Simulation summary

Compound; Space group; System; experiment; Method; Remark; Result
SiO2; P6222; +1.5% biaxial strain in the (0001) plane; -; DFT (PBEsol); -; strain component in the direction normal to (0001) -1.826 %
trigonal Sr3O2Te; P-3m1; -; -; AM05; -; calculated min. direct gap 0.457 eV
monoclinic intermetallic Ni3Ag3In2; Pm; -; -; revPBE; -; calculated band gap 0.00 eV
trigonal NbZr2Al3N6 (niobium zirconium aluminum nitride); P3m1; -; -; r2SCAN meta-GGA; -; enthalpy of formation -1.40 eV atom⁻¹
hexagonal GaBNP; P-6m2; ε_biax = +1.2% in the (0001) plane; -; PBE+D3(BJ); -; "length of lattice vector a 3.237 Å; cell parameter along the c axis 6.713 Å; mass density 3.421 g/cm³; nearest-neighbor distance averaged over all atoms 1.869 Å; minimum first-shell coordination distance d_min of P 1.869 Å; maximum distance from P to its first-shell neighbors 1.869 Å"
trigonal ordered Ga0.75Al0.25N; P3m1; -; Ga0.75Al0.25N (alloy, P63mc): band gap = 3.95 eV (film, 106 nm, 300 K, spectroscopic ellipsometry); HSEsol; -; calculated min. direct gap 3.572 eV
trigonal SnSi2C3; P3m1; -; -; PET-OMat-S (machine-learned potential); without LO-TO splitting; highest-frequency Γ mode without LO–TO splitting 835 1/cm
trigonal EuGeN2; P3m1; ε_biax = -2% in the (0001) plane; -; DFT (PBEsol); -; strain component in the direction normal to (0001) 2.073 %
Ba2CuSe3; P-6; at 1.5 GPa; -; DFT (PBEsol); -; mean atomic volume 36.1 Å³ per atom
monoclinic HfTiMo2C4 (hafnium titanium molybdenum carbide); C2/m; -; -; r2SCAN meta-GGA; -; DOS near E_F (about ±0.2 eV) 0.313 states/eV per atom
rhombohedral CdSiN2; R3m; same cell size and shape as ZnSiN2; -; DFT (PBE); -; lowest zone-centre optic mode frequency (negative when imaginary) 67.72 1/cm
monteponite (CdO); -; -; volume = 12.94 Å³/atom (diffraction); DFT (PBEsol); -; mean atomic volume 12.9 Å³ per atom
hexagonal intermetallic Ni3CuSn2; P-6m2; -; -; r2SCAN meta-GGA; -; enthalpy of formation -0.01 eV atom⁻¹
InAlN2; R3m; at 8 GPa; Al0.5In0.5N (alloy, wurtzite, P63mc): optical gap = 2.56 eV (film, sputtered on sapphire, degenerate n-type 10^20-10^21 cm-3, Burstein-Moss shifted); DFT (PBEsol); -; calculated band gap 0.95 eV
rhombohedral Mo2N (molybdenum nitride); R-3m; -; Mo2N (I41/amd): volume = 11.76 Å³/atom (diffraction); DFT (PBEsol); -; mean atomic volume 11.7 Å³ per atom
cubic CuRu2P2I2; F-43m; ε_[111] = +0.5%, uniaxial; -; PET-MAD-S 1.6 (machine-learned potential); -; mean atomic volume 22.1 Å³ per atom